DFT results

K2PdV2O7 (C2/c) / HSE06 / computed band gap: 3.01 eV
KCuThS<sub>3</sub> (Cmcm, no. 63) / DD-r2SCANH with spin-orbit coupling / computed band gap: 3.48 eV; vs measured: band gap 2.95 eV (optical measurement)
Cs<sub>2</sub>TlNd<sub>3</sub>Te<sub>6</sub> (C2/m, no. 12) / HSE06 (remark: 4f levels left out) / computed band gap: 1.95 eV
tungsten(VI) oxide (WO<sub>3</sub>) (Pc, no. 7) / HSE06 / computed band gap: 3.56 eV; vs measured: optical gap 3.05 eV (ε, single crystal, slightly reduced WO3-x, insulating phase below about 250 K)
KCuTe (P6<sub>3</sub>/mmc, no. 194) / HSE06 with spin-orbit coupling / computed band gap: 1.56 eV
ZnBe<sub>2</sub>Te<sub>3</sub> (Cmc2<sub>1</sub>, no. 36) / HSE06 / computed band gap: 2.76 eV
MgAgP (P-43m, no. 215) / HSE06 / computed band gap: 0.35 eV
GeSiAs (R-3m, no. 166) / HSE06 / computed band gap: 0.42 eV
NaLiTe (P4/nmm, no. 129) / HSE06 / computed band gap: 3.13 eV
pyrite-type RuS2 (Pa-3) / HSE06 / computed band gap: 1.73 eV; vs measured: band gap 1.4 eV
BaLaAlGeO<sub>6</sub> (F-43m, no. 216) / HSE06 / computed band gap: 4.80 eV
CsI<sub>2</sub>Cl<sub>5</sub> (P-1, no. 2) / HSE06 / computed band gap: 2.61 eV
LBO (lithium triborate) (Pna2<sub>1</sub>, no. 33) / HSE06 / computed band gap: 8.35 eV; vs measured: band gap 7.75 eV (298 K, direct)
P4S6 (F-43m) / r2SCAN+rVV10 / computed band gap: 2.06 eV
Ruddlesden–Popper Ba<sub>3</sub>Zr<sub>2</sub>O<sub>7</sub> / an optimally tuned hybrid with spin-orbit coupling / computed band gap: 5.31 eV
Bi6Mo2TeO18 (Pc) / HSE06 / computed band gap: 3.09 eV